Calculated properties

Formula, Space group, Case, expt., Functional, Remark, ω_max(Γ) [cm^-1]
chalcopyrite CuAlS2, I-42d, -1.5% biaxial strain in the (110) plane, "unstrained CuAlS2 (I-42d): highest zone-centre phonon = 446 cm⁻¹ (single crystal, 300 K, Raman scattering)", PBEsol, without LO-TO splitting, 445